Simulation summary

At the r²SCAN level, Y2Au2SO3 in Pm shows a hole mass (harmonic mean over directions) of 1.087 m_e, a shear modulus (Hill average) of 18.63 GPa, a Young's modulus (Hill average) of 51.48 GPa, a highest zone-centre vibration of the computed cell of 604.3 cm⁻¹, a Poisson's ratio (Hill average) of 0.382 and a longitudinal speed of sound in a polycrystal of 3.626 km/s. At the r²SCAN level, HgZn3Se2Te2 in P3m1 shows a density of 6.175 g/cm³, a mean distance to the nearest neighbour of 2.554 Å, a lattice constant a of 4.227 Å, a lattice constant c of 14.07 Å and a mean distance from the Hg site to its 4 nearest neighbours of 2.736 Å. At the r²SCAN level, Sn3Si4C3 in R3m (+2% biaxial strain in the (0001) plane) (remark: doubtful: the k-mesh, or the interpolation on it, may be too coarse) shows a lowest optical phonon at the zone centre (negative if imaginary) of 43.78 cm⁻¹. According to GGA-PBEsol, Sr₃Ga₃Ge₂SbO₁₄ in P321 (biaxial ε∥ = +1.5%, (0001) plane) has a volume of 14 Å³/atom. According to GGA-PBEsol, Sc2HfAu in P4/mmm (on the lattice of Sc2HfCu) has a mean distance to the nearest neighbour of 2.915 Å and a mean distance from the Au site to its 12 nearest neighbours of 2.953 Å. According to rev-vdW-DF2, Hf₂MoN₃ in Immm (remark: doubtful: it includes the strain energy of another functional's geometry) has an energy of formation of -1.5 eV/atom. At the HSE level, ScLiSSe in R3m shows a computed smallest direct gap of 3.246 eV. According to DFT-LDA, L12 Pt₃Ag in Pm3̄m (biaxial ε∥ = +2.4%, (001) plane) has a lowest optical phonon at the zone centre (negative if imaginary) of 106.2 cm⁻¹. According to SCAN+rVV10, LiNbF6 in Fm-3m (remark: doubtful) has a hole mass (harmonic mean over directions) of 3.500 m_e. In experiments on MgSnN2 (alloy, Fm-3m), the band gap is 2.3 eV. At the r²SCAN level, MgSnN2 in I-42d shows a computed band gap of 1.5 eV. According to r²SCAN, B27 TiSi (biaxial ε∥ = +1.6%, (100) plane) has a lowest optical phonon at the zone centre (negative if imaginary) of 170.1 cm⁻¹. According to optPBE-vdW, Hf5FeS6 in P-31m (remark: not the ground state) has an energy of formation of -1.3 eV/atom. At the r²SCAN level, Y4Au3Zn in P4/mmm shows a volume of 23 Å³/atom. According to HLE17, RaPdF₆ in R3̄m (remark: doubtful) has a mean electron mass of 2.49 m_e. According to AM05, Mg₂Ni₃Si in R3̄m has a density of states within about 0.2 eV of the Fermi level of 0.387 states/eV per atom. According to MACE-MPA-0 (machine-learned potential), LiAuMoSe₄ in I4̄ (remark: without LO-TO splitting) has a top optical phonon of 307 cm-1. At the GGA-PBEsol level, RbLiZrF₆ in P312 shows a bulk modulus of 24 GPa. According to r²SCAN, Sr3CaS4 in Cmmm has a density of 3.381 g/cm³, a mean distance to the nearest neighbour of 2.954 Å, a lattice constant a of 8.431 Å, a lattice constant b of 11.92 Å, a lattice constant c of 4.215 Å and a mean distance from S to its 6 nearest neighbours of 2.981 Å. According to PET-OMat-S (machine-learned potential), Ta₂TiN₃ in P6̄2c has an elastic constant C44 of 166.1 GPa, a Poisson's ratio (Hill average) of 0.251, a longitudinal speed of sound in a polycrystal of 6.610 km/s, a transverse speed of sound in a polycrystal of 3.811 km/s and an elastic Debye temperature of 563.4 K. According to r²SCAN, Mg₂InSbN₄ in Pmn2₁ has a mean electron mass of 0.17 m_e. According to DD-RSH-CAM, HOF in P212121 has a computed band gap of 12.1 eV. Experiment gives CaO (Fm-3m) a volume of 13.94 Å³/atom (298 K, diffraction). At the r2SCAN+D4 level, CaO in F4̄3m shows a volume of 18 Å³/atom. At the GGA-PBEsol level, La2CuAl3 in P3m1 shows a bulk modulus of 60 GPa. At the r²SCAN level, KNa₂AuO₂ in Pnnm shows a lowest optical phonon at the zone centre (negative if imaginary) of 53.53 cm⁻¹.